Co2MoAl [Fm-3m] | r²SCAN | volume per atom: 12.6 Å3/atom
Pb4TiO6 [Cc, No. 9] | r²SCAN | volume per atom: 19.0 Å3/atom
LaBiMgGeO6 [R3, No. 146] | r2SCAN+U | volume per atom: 11.8 Å3/atom
NASICON-type NaTi2(AsO4)3 | r²SCAN | volume per atom: 14.0 Å3/atom
PbTiO4 [P21/c, No. 14] | r2SCAN+rVV10 | volume per atom: 12.0 Å3/atom
Pt8PTe7 [Cm, No. 8] | r²SCAN | volume per atom: 23.4 Å3/atom
Hf6C2N5 [P-3m1, No. 164] | r²SCAN | volume per atom: 11.8 Å3/atom
GdIn3Ga8F36 [P-3m1] | PBE0 | volume per atom: 15.1 Å3/atom
Ti2TaCN2 [Pmmn] | r²SCAN | volume per atom: 10.1 Å3/atom
ZrS (zirconium monosulfide) [C2/m, No. 12] | r²SCAN | volume per atom: 19.8 Å3/atom [observed: ZrS (P4/nmm): volume = 19.88 Å³/atom (diffraction)]
Ba2MgTeS2 [Pnma, No. 62] | r2SCAN+rVV10 | volume per atom: 30.5 Å3/atom
delafossite copper aluminum oxide [R-3m, No. 166] | GGA-PBEsol | volume per atom: 9.9 Å3/atom [observed: volume = 10.04 Å³/atom (diffraction)]
Y4GaZrS4 [I4/m, No. 87] | GGA-PBEsol | volume per atom: 20.4 Å3/atom
B1 barium telluride | HSE | volume per atom: 43.8 Å3/atom [observed: volume = 42.62 Å³/atom (diffraction)]
MgHfTi2 [P-3m1, No. 164] | r²SCAN | volume per atom: 19.7 Å3/atom
Ca4Pb4FeAl3V4O24 [P-43m] | HSE | volume per atom: 10.9 Å3/atom
Ba7Hf4Nb2O18N [I4/mmm, No. 139] | r²SCAN | volume per atom: 14.8 Å3/atom
Tl2Ag5In5(SO4)12 [P2/m, No. 10] | HSE | volume per atom: 14.8 Å3/atom
AcInO3 [Imma, No. 74] | r²SCAN | volume per atom: 14.7 Å3/atom
BaCoN [P4/mmm, No. 123] | r²SCAN | volume per atom: 19.8 Å3/atom
K6ZnAs2Te [R-3m, No. 166] | r2SCAN+rVV10 | volume per atom: 38.2 Å3/atom
niobium gallium carbide MAX phase [P63/mmc, No. 194] | r²SCAN | volume per atom: 14.4 Å3/atom
Y17Zr20N40 [R-3m, No. 166] | r²SCAN | volume per atom: 13.7 Å3/atom
LiMnSe2 [I-42d] | r²SCAN | volume per atom: 23.8 Å3/atom
Ge16IF31 [P1] | r2SCAN+D4 | volume per atom: 17.4 Å3/atom
ordered Rb0.5Na0.25Li0.25Sr0.25Ca0.75I3 [C2, No. 5] | r2SCAN+rVV10 | volume per atom: 43.4 Å3/atom
B15PN16 [C2/m] | HSE06+D3 | volume per atom: 9.5 Å3/atom
SrAlTaO5 [C2/c] | HSE | volume per atom: 13.3 Å3/atom
Sc(SH)S [P3m1] | r²SCAN | volume per atom: 18.9 Å3/atom
Ge5O8 [P21/c, No. 14] | r²SCAN | volume per atom: 11.4 Å3/atom
Lu2Ni2O7 [Fd-3m, No. 227] | r2SCANh | volume per atom: 10.2 Å3/atom
Ca3Al7Si5 [P31m, No. 157] | r²SCAN | volume per atom: 21.6 Å3/atom